First-principles data

Formula, Symmetry, System, Theory, Remark, Volume [Å³/atom], experimental value
wurtzite CdS, P63mc, -2.25% uniaxial strain along [1-100], Stillinger-Weber (force field), -, 25, unstrained CdS (P63mc): volume 25.12 Å³/atom (diffraction)
Cu3AlGa2S6, C2/m, -, HSE06, -, 19, -
SrLi2SiSSe3, Cm, -, r²SCAN, -, 23, -
Zr4AsN2S, P-6m2, -, r²SCAN, -, 15, -
WMoRu2, Pmmm, -, PET-OMAD-S (machine-learned potential), -, 14, -
InAl3N4, Pmm2, -, HISS, -, 11, -
CuIn3P2S2, P-4m2, -, PBEsol, -, 23, -
Na2AcLuSe4, P2/m, -, PBEsol, -, 27, -
V3Mo5, P4/mmm, -, r²SCAN+rVV10, -, 15, -
Ge13C, I-4m2, ε_biax = +1% in the (001) plane, r²SCAN, -, 21, -
InAlPAs, R3m, -, PET-MAD-S 1.6 (machine-learned potential), -, 24, -
Cu2ZnGeTe4, I-42m, -1.5% uniaxial strain along [110], HISS, -, 27, -
KAlO2 (potassium aluminate), P4_12_12, -, PET-MAD-S 1.6 (machine-learned potential), -, 15, KAlO2 (Pbca): volume 14.35 Å³/atom (diffraction)
Co2Mn3O8, P6_3mc, -, BEEF-vdW, not the ground state, 10, Co2Mn3O8 (Pmn21): volume 10.16 Å³/atom (diffraction)
TaCoNi, Imma, -, EAM (force field), -, 13, -
HgZnS2, Pna2_1, ε_biax = +1% in the (001) plane, optB88-vdW, -, 24, -